iridium molybdenum oxide IrMoO5 (P21/c, #14); r2SCAN+rVV10; formation energy -1.55 eV per atom
beryllium tungsten nitride BeW2N4 (R3m, #160); r2SCAN; formation energy -0.64 eV per atom
BaMoO3 (P4/mmm); r2SCAN+U; formation energy -2.62 eV per atom; vs lab value: BaMoO3 (cubic perovskite, Pm-3m): formation enthalpy = -1228 kJ/mol, or -2.546 eV/atom (powder, 298.15 K, oxygen bomb calorimetry)
Zr2WN4 (P63/m); HSE06; formation energy -1.20 eV per atom
titanium tin tungsten oxide TiSnWO7 (P-1, #2); r2SCAN; formation energy -2.46 eV per atom
brownmillerite Co2La2O5; r2SCAN+U; formation energy -2.62 eV per atom
Ga2ZnRh3FeTi (Pmm2, #25); r2SCAN; formation energy -0.63 eV per atom
lutetium bismuth oxide LuBi3O6 (R-3, #148); HSE06; formation energy -1.69 eV per atom
palladium hydride Pd3H2 (P-3m1, #164); r2SCAN; formation energy -0.06 eV per atom
intermetallic Cr2Cu5Ga3 (P4/nmm, #129); r2SCAN; formation energy -0.07 eV per atom
L10 iron palladium; OFR2; formation energy -0.04 eV per atom
lithium scandium gallium hydride LiSc3Ga2H4 (P4/mmm, #123); r2SCAN; formation energy -0.65 eV per atom
Cs3PrN2 (Ibam); r2SCAN; formation energy -0.13 eV per atom
intermetallic ZrCoPd2 (Pm, #6); r2SCAN; formation energy -0.55 eV per atom
hafnium niobium carbide Hf3NbC4 (R-3m, #166); r2SCAN; formation energy -0.99 eV per atom
Na2VO(SO4)2 (Cc); r2SCAN+U+rVV10; formation energy -1.95 eV per atom
lanthanum iron zinc silicide La4Fe3ZnSi4 (P-42m, #111); r2SCAN; formation energy -0.49 eV per atom
zircon-type scandium arsenate (I41/amd, #141), no spin; r2SCAN+U; formation energy -2.57 eV per atom
aluminum tantalum tungsten oxide AlTaWO7 (P21/c, #14); r2SCAN+rVV10; formation energy -2.86 eV per atom
Au2RuO6 (P42/nnm); r2SCAN; formation energy -0.39 eV per atom
scandium iron silicide Sc2Fe3Si3 (Cmmm, #65); r2SCAN; formation energy -0.54 eV per atom
RhB (I41md); r2SCAN; formation energy -0.30 eV per atom
molybdenum manganese antimonide MoMnSb2 (P21/m, #11); r2SCAN+rVV10; formation energy -0.04 eV per atom
Al4Ni3Tc7V7B14 (Amm2, #38), no spin; r2SCAN; formation energy -0.67 eV per atom
barium antimonide BaSb2 (P21/c, #14); r2SCAN; formation energy -0.84 eV per atom
scandium magnesium platinum phosphide Sc3MgPtP5 (P3m1, #156); r2SCAN+rVV10; formation energy -1.23 eV per atom
Mg3B2N4 (Immm, #71); r2SCAN; formation energy -0.96 eV per atom
iron gallium vanadium oxide Fe2Ga2VO8 (C2/m, #12); r2SCAN+U; formation energy -2.04 eV per atom
intermetallic Fe4Rh3Pd (P4/mmm, #123); r2SCAN; formation energy -0.17 eV per atom
francium scandium indium chloride Fr2ScInCl6 (Fm-3m, #225); HSEsol; formation energy -1.99 eV per atom
yttrium zirconium phosphide Y3ZrP4 (R-3m, #166); r2SCAN; formation energy -1.78 eV per atom
gadolinium copper oxide GdCu3O3 (R-3c, #167); r2SCAN; formation energy -1.56 eV per atom